Simulation summary

At the evGW0@r2SCAN level, the neutral S$_{\mathrm{i}}$ defect in AuLaS$_{2}$ (space group Pc) (32-site supercell) shows a theoretical width of the largest electronic gap close to E$_{F}$ of 2.853 eV and a theoretical energy gap between occupied and unoccupied states of 2.853 eV.
At the hybrid DFT (HSE06) level, delafossite AgInO2 (space group R-3m) shows a theoretical width of the largest electronic gap close to E$_{F}$ of 1.626 eV and a theoretical energy gap between occupied and unoccupied states of 1.626 eV. In the lab, it shows a band gap of 2.05 eV (3-layer polytype, powder, diffuse reflectance).